Formula & Symmetry & System & Theory & Remark & V/N [Å³ per atom] & experimental value \\
\hline
HfTaNbN$_{3}$ & Imm2, No. 44 & - & GGA-PBEsol & - & 10.8 & - \\
tin tetraiodide (SnI$_{4}$) & P2/c, No. 13 & - & PET-OMat-S+D3(BJ) (machine-learned potential) & - & 39.3 & SnI4 (Pa-3): volume 46.07 Å³/atom (diffraction) \\
hexagonal diamond Sn & P63/mmc & - & MACE-MPA-0 (machine-learned potential) & - & 35.6 & Sn (I41/amd): volume 27.06 Å³/atom (298 K, diffraction) \\
ScMgGe & P6$_{3}$/mmc, No. 194 & - & r²SCAN & - & 18.9 & - \\
Sn2SeTe & Cm & +0.75% uniaxial strain along [001] & MACE-MPA-0 (machine-learned potential) & - & 30.6 & - \\
ZrTiN2 & P4/mmm & -0.8% biaxial strain in the (001) plane & GGA-PBEsol & - & 10.6 & - \\
ordered WSe$_{0.5}$Te$_{1.5}$ & P3m1, No. 156 & (0001) in-plane biaxial strain of +3.6% & optB88-vdW & - & 27.0 & - \\
CaMn$_{3}$Te$_{4}$ & P-3m1, No. 164 & - & PET-OMat-S (machine-learned potential) & not the ground state & 25.8 & - \\
Cd$_{2}$HgS$_{2}$Te & P3m1, No. 156 & - & GGA-PBEsol & - & 27.7 & - \\
L12 YTl$_{3}$ & - & - & r²SCAN & - & 26.5 & volume 25.71 Å³/atom (diffraction) \\
HfWO5 & I4mm & at 12 GPa & r²SCAN & - & 17.1 & - \\
Zn$_{3}$SiS & P3m1, No. 156 & - & GGA-PBEsol & - & 18.4 & - \\